DFT results

GGA-PBEsol gives Ni4Au (space group C2/m) (remark: doubtful: it relaxed to a cell whose proportions differ from the given one's by over 8%) a longitudinal speed of sound in a polycrystal of 5.037 km/s, a transverse speed of sound in a polycrystal of 2.460 km/s and an elastic Debye temperature of 361.5 K.
HSE06 gives Ti2NiAs (space group P21/m) (remark: doubtful: it includes the strain energy of another functional's geometry) a formation energy of -0.77 eV per atom.
vdW-DF2 predicts that the (0 0 1) facet of cubic GeIrLa (space group #198) (thickness t = 9.7 Å) has a density of states within about 0.2 eV of the Fermi level of 0.618 states/eV per atom.
HSE06 predicts that the (1 0 0) facet of orthorhombic Co₅Ni₂Rh (space group #59) (thickness t = 8.1 Å) (remark: doubtful: it includes the strain energy of another functional's geometry) has a surface energy of 1.54 J/m².
r²SCAN predicts that a K(Ta) center in θ-NTa (substitution level 1/18) has a substitution energy of 7.46 eV.
LDA gives the (1 0 0) facet of orthorhombic BiO₃Sc (space group #62) (thickness t = 11.7 Å) an ionization energy of 5.95 eV.
GGA-PBEsol predicts that a Lu(Ta) center in wolframite InO₄Ta (substitution level 1/4) has a net spin moment of the cell of 2 μB and a largest spin moment on one atom of 0.327 μB.
r²SCAN gives a Sb(Bi) center in monoclinic AsBi₂In₂Sr₂ (space group #12) (substitution level 1/8) a density of states within about 0.4 eV of the Fermi level of 0.300 states/eV per atom.
r²SCAN+D3(BJ)-ATM+SOC gives the (1 1 0) facet of tetragonal Au₅Pt₄ (space group #139) (thickness t = 6.0 Å) a density of states within about 0.2 eV of the Fermi level of 0.908 states/eV per atom.
r²SCAN gives the (1 0 0) facet of tetragonal Nb₆PdW (space group #139) (thickness t = 9.2 Å) a mean distance to the nearest neighbour of 2.724 Å, a distance between the film's outermost nuclei of 6.919 Å and a shortest distance between two atoms of 2.646 Å.
r²SCAN gives monoclinic As₂Bi₆S₁₁Sb (space group #8) (middle pair) (remark: doubtful: it includes the strain energy of another functional's geometry) an interaction energy of the pair (negative for attraction) of -1.198 eV.
HSE06 predicts that the (1 0 0) facet of monoclinic SScSe (space group #4) (thickness t = 14.7 Å) (remark: doubtful: the cells may differ in a second way, such as a distortion that only some of them made, so their differences needn't come from the stated change) has a calculated smallest direct gap of 1.391 eV.
PBEsol+DMFT predicts that tetragonal Co₃Mo (space group #139) has a largest lasting moment of a d shell in the paramagnet of 0.508 μB and a largest instantaneous moment of a d shell of 1.764 μB.
PET-MAD-S 1.6+D3(BJ) (machine-learned potential) predicts that Ga8P6AsSb (space group Amm2) has a shear modulus (Hill average) of 45.25 GPa, a Young's modulus (Hill average) of 112.9 GPa, a Poisson's ratio (Hill average) of 0.247 and a Vickers hardness (empirical estimate) of 6.833 GPa.
GGA-PBEsol gives a neutral Bᵢ center in monoclinic Ag₂Al₂Zn₃ (space group #12) (periodic cell with 28 atoms) a density of states within about 0.4 eV of the Fermi level of 0.301 states/eV per atom.
GGA-PBEsol gives an Ag(Pt) center (site 1 of 2) in tetragonal FePt₃ (space group #123) (substitution level 1/24) a density of states within about 0.4 eV of the Fermi level of 0.920 states/eV per atom, a net spin moment of the cell of 0.000 μB and a largest spin moment on one atom of 3.304 μB.
GGA-PBEsol predicts that the (1 1 0) facet of tetragonal Co₃Ga₂ (space group #123) (thickness t = 4.0 Å) has a calculated band gap of 0.00 eV.
GGA-PBEsol gives a neutral N interstitial in Ta5C2N3 (space group P-6m2) (40-atom cell) a density of states within about 0.4 eV of the Fermi level of 0.274 states/eV per atom.
HSE06 predicts that a neutral V(O) center (next to 2 Mg and 2 Zn) in orthorhombic CdMgO₄Zn₂ (space group #25) (periodic cell with 32 atoms) has a calculated widest gap near the Fermi level of 2.163 eV and a calculated gap between filled and empty levels of 2.163 eV.
r²SCAN gives a neutral Sc(Zn) center (6-fold site) in monoclinic Au₂Sc₂Zn₃ (space group #12) (28-atom cell, chemical potentials of the pure elements) a formation energy of 0.02 eV.
rigid-ion Morse (force field) predicts that monoclinic Al₂Ge₂O₇ (space group #15) has a volume of 11.4 Å³ per atom. In experiments on Al2Ge2O7 (C2/c), the volume is 11.39 Å³/atom (diffraction).
HSE06 gives the (11-20) facet of rhombohedral GeNi₂Sr (space group #166) (thickness t = 8.2 Å) a density of states within about 0.2 eV of the Fermi level of 0.556 states/eV per atom.
PET-OMAD-S (machine-learned potential) predicts that rhombohedral AlSbTeZn (space group #160) has a bulk modulus of 49 GPa.
LDA+U predicts that the (0 1 0) facet of orthorhombic Ca₂O₄V (space group #55) (thickness t = 4.6 Å) (remark: doubtful: it includes the strain energy of another functional's geometry) has a surface energy of 1.71 J/m².